K2NiF4-type Ca2SiO4, K dopant on a Ca site, 1 out of 10
functional: r²SCAN
a-axis length: 3.579 Å
lattice parameter c: 11.79 Å
doped-site bond distance d_avg, averaged over the 9 nearest neighbours: 2.586 Å
change in cell volume per atom: 1.476 %

La2ScGe2 in P4/mbm, (100) surface, 14.9 Å film
functional: HISS+SOC
DOS within ~0.2 eV of EF: 0.504 states/eV per atom

La3Cu2Sn2 in Immm, no. 71
functional: LDA
remark: doubtful: it includes the strain energy of another functional's geometry
E_f: -0.49 eV/atom

GeSi5 in Amm2, no. 38, C dopant on a Ge site, 1 out of 12
functional: MS0
remark: doubtful: it includes the strain energy of another functional's geometry
energy of substitution: 1.62 eV

Fe7Ir(100) in I4/mmm, no. 139, 6.0 Å thick film
functional: HSE06
calculated energy band gap: 0.00 eV

NaAlF4 in Cmcm, no. 63
functional: r²SCAN
atomic volume: 11.7 A^3/atom
experimental value: volume = 11.84 Å³/atom (diffraction)

Li2ReBr6 in P-31m, no. 162, freestanding sheet, layer number N = 1
functional: MACE-MPA-0 (machine-learned potential)
remark: not the ground state; doubtful: it includes the strain energy of another functional's geometry
E_f: -1.02 eV/atom

In2Se, thin film exposing the (001) face, ~9 Å thick, outermost In replaced by Ag
functional: PBEsol
vacuum work function: 4.77 eV

Tl2InN3O6 in C2, no. 5
functional: HSE06
calculated energy band gap: 2.47 eV

Mg6CuGaO8 in P4/mmm, no. 123
functional: LDA
DOS within ~0.4 eV of EF: 0.047 states/eV per atom

Ta5NbMo6 in Immm, (001) surface, 13.5 Å film
functional: r2SCAN+SOC
DOS within ~0.2 eV of EF: 0.782 states/eV per atom

Ag2Cu7(110) in I4/mmm, no. 139, 5.8 Å thick film
functional: LDA
vacuum work function: 4.99 eV